Computed values

formula; space group; case; theory; remark; result; experiment
tetragonal ZrGeTe; P4/nmm; -; DFT (r2SCAN); -; "cell length a 3.763 Å; unit cell dimension c 10.120 Å"; a = 3.866, c = 8.599 Å (tetragonal ZrSiS-type, single crystal, X-ray diffraction)
perovskite cell of 4 SrTiO3 units with 3 of its strontium atoms replaced by barium; -; lowest arrangement found, (001) film at -1% biaxial strain, space group P4mm, pseudocubic axes a ≤ b; DFT (LDA); "not checked against measurements; functionals give different space groups; for one orientation of the dopants"; "a-axis length 3.885 Å; b 3.885 Å; cell length c 3.973 Å; V/Z 59.97 Å³; average bond angle at anions shared by neighboring octahedra 175.6 deg"; -
Mg and W co-doped wurtzite GaN (6.25% and 2.08% of cation sites, respectively); -; stress-free, one quasi-random Ga44Mg3WN48 cell; r2SCAN+rVV10; not checked against measurements; "cell length a 3.195 Å; c-axis length 5.184 Å"; -
Y-substituted wurtzite Ga0.75Sc0.25N (16.7% cation-site substitution); -; stress-free, one quasi-random Ga28Sc12Y8N48 cell; r2SCAN+rVV10; not checked against measurements; "cell length a 3.392 Å; c-axis length 5.195 Å"; -
layered hexagonal GaN (layers constrained to be planar) co-doped with 4.17% Mg on the cation sublattice and 4.17% O on the anion sublattice; -; stress-free, one quasi-random Ga46Mg2N46O2 cell; DFT (PBEsol); not checked against measurements; "cell length a 3.317 Å; c-axis length 4.699 Å"; -
In/Ta co-substituted Pca2₁ Hf0.5Zr0.5O2 (In on 6.25% of cation sites, Ta on 6.25% of cation sites); -; stress-free, one quasi-random Hf14Zr14In2Ta2O64 cell; DFT (r2SCAN); not checked against measurements; "cell length a 5.268 Å; lattice parameter b 5.044 Å; c-axis length 5.078 Å"; -
Zr2Cu; I4/mmm; -; RPBE; the lattice has imaginary phonons at 295 K in one or more functionals; "cell length a 3.257 Å; unit cell dimension c 11.312 Å"; a = 3.227, c = 11.206 Å (C11b)
polar orthorhombic (Pca21) ZrO2 with N on 3.12% of the anion sites and compensating vacancies on 1.56% of the O sites; -; (001) film at +2% biaxial strain, Zr32O61N2 cell; DFT (PBEsol); not checked against measurements; "cell length a 5.357 Å; lattice parameter b 5.155 Å; c-axis length 5.027 Å"; -